Task: estimate the r²SCAN result for Ba2PdO3 (Immm).
Answer: bulk elastic modulus 97 GPa

Q: What does r²SCAN give for Al2RuNi (Fm-3m)?
A: The bulk elastic modulus is 200 GPa.

Task: estimate the r²SCAN result for Heusler InPd2Gd.
Answer: bulk elastic modulus 110 GPa

Q: What does r²SCAN give for Cu3Re4C (P-6m2)?
A: The bulk elastic modulus is 254 GPa.

Task: estimate the PBE result for Gd2Si2B3 (Immm).
Answer: bulk elastic modulus 109 GPa

Q: What does r²SCAN+rVV10 give for MoVO5F (Pm)?
A: The bulk elastic modulus is 49 GPa.

Q: What does r²SCAN+U give for NiCr2TcO6 (R3)?
A: The bulk elastic modulus is 221 GPa.

Task: estimate the r²SCAN result for AlScGdLi (F-43m).
Answer: bulk elastic modulus 54 GPa

Task: estimate the PBE result for Ga3Ir3VTi2 (P63/mcm).
Answer: bulk elastic modulus 192 GPa

Q: What does r²SCAN+rVV10 give for Ga2SO2F4(SO4)2 (P1)?
A: The bulk elastic modulus is 36 GPa.

Q: What does r²SCAN give for ScNiAs (F-43m)?
A: The bulk elastic modulus is 127 GPa.

Q: What does r²SCAN give for In8NiZr2 (P4/mmm) (without spin polarization)?
A: The bulk elastic modulus is 85 GPa.

Task: estimate the r²SCAN+rVV10 result for KTaWN4 (I-4).
Answer: bulk elastic modulus 34 GPa

Task: estimate the PBE result for LiYGe (P-62m).
Answer: bulk elastic modulus 60 GPa

Task: estimate the r²SCAN result for orthorhombic β-lithium aluminium oxide.
Answer: bulk elastic modulus 100 GPa

Q: What does r²SCAN give for Au2MgGd2 (P4/mbm)?
A: The bulk elastic modulus is 77 GPa.

Task: estimate the r²SCAN result for Ru2CeP2 (I4/mmm).
Answer: bulk elastic modulus 140 GPa

Q: What does r²SCAN give for Mo4NiSiB2 (I4/mcm)?
A: The bulk elastic modulus is 278 GPa.

Q: What does r²SCAN+rVV10 give for InAuTe2 (Ibam)?
A: The bulk elastic modulus is 23 GPa.

Task: estimate the r²SCAN result for AlCdLu (P63mc) (without spin polarization).
Answer: bulk elastic modulus 74 GPa

Task: estimate the r²SCAN result for NbTa2N3 (P-62m).
Answer: bulk elastic modulus 323 GPa

Q: What does r²SCAN give for bismuth(III) fluoride (BiF3) (P63/m)?
A: The bulk elastic modulus is 60 GPa.

Task: estimate the r²SCAN+rVV10 result for Cs4Au2CNCl (R3m).
Answer: bulk elastic modulus 18 GPa

Q: What does PBE give for B20 MnSi (P213)?
A: The bulk elastic modulus is 210 GPa.
In the lab, it shows a bulk modulus of 164 GPa.

Task: estimate the r²SCAN+rVV10 result for ZrOTe (R-3m).
Answer: bulk elastic modulus 47 GPa

Q: What does r²SCAN give for Ba2Rh9Cd2In6 (R-3m)?
A: The bulk elastic modulus is 116 GPa.

Task: estimate the r²SCAN+rVV10 result for Sc15Pb8Rb23O30 (P-1).
Answer: bulk elastic modulus 21 GPa

Q: What does r²SCAN give for Au2Cu2Pt (I4/mmm)?
A: The bulk elastic modulus is 174 GPa.

Task: estimate the r²SCAN+U result for MoWRa2O6 (I4/mmm).
Answer: bulk elastic modulus 162 GPa

Task: estimate the r²SCAN result for ScIrGa (P-62m).
Answer: bulk elastic modulus 148 GPa

Q: What does r²SCAN give for ZrCuKS3 (Cmcm)?
A: The bulk elastic modulus is 44 GPa.

Q: What does r²SCAN give for ditantalum silicide (Ta2Si) (I4/mcm)?
A: The bulk elastic modulus is 229 GPa.